First-principles data

| Crystal | Symmetry | System | Functional | Remark | Result | measured |
|---|---|---|---|---|---|---|
| FeNiB2 | Pmn21 | double counting: fixed, bands: r2scan, kelvin: 600 | r2SCAN+DMFT at 600 K with a fixed double counting, paramagnetic, with an assumed rate for phonons | with mostly assumed scattering | electrical resistivity at 600 K from dynamical mean-field theory 96 micro-ohm cm | - |
| MgVO2 | P4mm | temperature: 300 | Boltzmann equation in r2SCAN+U | without scattering by spins | average lattice thermal conductivity at room temperature from the Boltzmann transport equation with r2SCAN+U 27.81 W/m-K | - |
| rhombohedral nickel zirconium sulfide (Ni2Zr3S6) | R3 | - | HSE06 | - | calculated minimum direct band gap 1.33 eV | - |
| monoclinic BiTaO4 (bismuth orthotantalate) | C2/c | - | r2SCANh | - | atomic volume 13.1 Å^3/atom | BiTaO4 (Pnna): volume = 13.72 Å³/atom (diffraction) |
| zinc-blende ZnS | - | temperature: 300 | r²SCAN | - | phonon thermal conductivity along the c axis at room temperature from r2SCAN Boltzmann transport calculations 35.99 W/m-K | thermal conductivity = 27 W/(m K) (cubic, single crystal, undoped) |
| cubic VSrO3 | Pm-3m | - | r²SCAN | - | lowest principal plasma energy 3.26 eV; median-to-maximum ratio of the plasma frequencies along the three principal axes 1; flat-surface absorptance averaged over the solar spectrum 67 %; visible light transmission (VLT) at 10 nm film thickness 92 %; localized surface plasmon resonance quality factor −ε_1/ε_2 at 633 nm 0.00; R(633 nm) 10 % | - |
| rhombohedral rubidium rhodium telluride (RbRhTe2) | R-3m | carriers: electrons | PBEsol, with HSE06's band energies | - | electron mobility μ_e along the most favorable axis, from full electron–phonon matrix elements 1400 cm²/(V s); ab-plane electron mobility μ_e for tetragonal, trigonal or hexagonal symmetry 1400 cm²/(V s); electron mobility μ_n parallel to c (tetragonal, trigonal or hexagonal symmetry) 290 cm²/(V s); weighted electron mobility 850 cm²/(V s); τ_m (electrons) 150 fs; abs(S) at n_e = 10¹⁸ cm⁻³ (same model) 400 μV K⁻¹ | - |
| SiP2 | Pnma | temperature: 300 | HSE06 | - | lattice thermal conductivity along the most conductive direction at room temperature from the Boltzmann transport equation with HSE06 75.45 W/m-K; HSE06-BTE average κ_lat at room temperature with no isotope scattering 40.25 W/m-K; four-phonon scattering fraction for heat-carrying phonons at room temperature (BTE, HSE06) 6.0 %; Λ_50 at room temperature (phonon BTE, HSE06) 156.2 nm; κ_L along a at room temperature (HSE06, BTE) 21.66 W/m-K; κ_ph,b (300 K, HSE06 BTE) 75.45 W/m-K | - |
| tetragonal zinc cobalt sulfide (ZnCoS2) | P-4m2 | - | PBEsol | - | modulus of rigidity (G) 36 GPa; modulus of elasticity in tension 93 GPa | - |
| V4CP3 | P63/mmc | - | PBEsol | - | logarithmic average phonon frequency ω_log 35.2 meV; λ × mean-squared phonon energy 419 meV² | - |
| cubic Sr3SbO | Pm-3m | - | r2SCAN+rVV10, for the best-conducting or the mean polarisation | - | energy of the first plasmon for the polarisation of highest conductivity or averaged over polarisations 1.93 eV | - |
| orthorhombic NaB3C | Pnma | - | DD-RSH-CAM | - | calculated E_g^dir − E_g (DD-RSH-CAM) 0.25 eV | - |